First-principles data

crystal, symmetry, system, method, remark, result, measured
YNbO4, "C2/m, No. 12", -, r2SCAN+rVV10, -, "calculated direct gap Eg,dir 4.353 eV", YNbO4 (C2/c): optical gap = 4.4 eV (luminescence excitation spectrum)
ZrSSe, "P2_1/m, No. 11", -, PET-OMAD-S+D3(BJ) (machine-learned potential), -, relative energy E_rel (reference: P3m1 structure) 1.28 meV per atom, -
AgAl3As2Te2, "P-4m2, No. 115", -, DFT-PBEsol, -, electron effective mass m* 0.38 mₑ, -
CsAg2F3, "Immm, No. 71", -, DFT-PBEsol, -, formation energy from the elements -1.45 eV/atom, -
2H-CuAlO2, P63/mmc, at 4 GPa, DFT-r2SCAN, without LO-TO splitting, highest Γ-point phonon frequency 882 1/cm, "CuAlO2 (delafossite, R-3m) at ambient pressure: highest zone-centre phonon = 767 cm⁻¹ (powder, Raman spectroscopy)"
CsRb2Au3P2, "R-3m, No. 166", -, PET-OMAD-S+D3(BJ) (machine-learned potential), without LO-TO splitting, highest Γ-point phonon frequency 352 1/cm, -
TaSi3C4, "P3m1, No. 156", -, GFN1-xTB (tight binding), -, average volume per atom 11.9 Å3/atom, -
Bi2CrAlO6, "R3, No. 146", using the Bi2CrGaO6 cell parameters, DFT-r2SCAN, -, max. atomic spin moment ms 2.558 μB, -
ScRhNiIn, F-43m, -, DFT-PBEsol, -, bulk modulus B 149 GPa, -
CuInGeS4, "I-4, No. 82", under biaxial strain of +1% in the (100) plane, DFT-PBEsol, doubtful, average high-frequency dielectric constant 7.898; direction-averaged n(0) 2.810, -
Sc2HfN3, "P-3m1, No. 164", -, PBEsol+SOC, doubtful: it includes the strain energy of another functional's geometry, formation energy from the elements -2.12 eV/atom, -
Ti4ZnInN2, "P-6m2, No. 187", -, DFT (LDA), -, N(E) within ~0.2 eV of EF 0.457 states/eV per atom, -
Rb2AuCl, "Cmcm, No. 63", -, DFT-HSE06, -, average volume per atom 38.0 Å3/atom, -
stannite Cu2ZnGeSe4, "I-42m, No. 121", under biaxial strain of -2% in the (001) plane, DFT-HSE06, -, "calculated direct gap Eg,dir 0.935 eV; strain energy Es 4.683 meV per atom; average in-plane stress (tensile positive) -1.725 GPa", "unstrained Cu2ZnGeSe4 (I-4): band gap = 1.38 eV (powder, diffuse reflectance)"
Mg2SiO4, P-3m1, +1.2% uniaxial strain along [1-100], DFT-r2SCAN, -, lattice constant a 5.985 Å; unit-cell edge length c 4.771 Å; mass per unit volume 3.183 g/cm³; average distance from each atom to its closest neighbor 1.768 Å; smallest first-neighbour distance of oxygen 1.615 Å; longest O–neighbour distance in the first coordination sphere 1.655 Å, "unstrained Mg2SiO4 (forsterite, Pnma): density = 3.22 g/cm³ (theoretical density)"
Be3N2, P63/mmc, -, DFT-PBEsol, doubtful: two programs disagree under PBEsol, directionally averaged lattice thermal conductivity κL at 300 K 19.42 W/m·K; in-plane (⊥ c) lattice thermal conductivity at 300 K 18.84 W/m·K; average κL at 300 K (isotopically pure) 19.42 W/m·K, -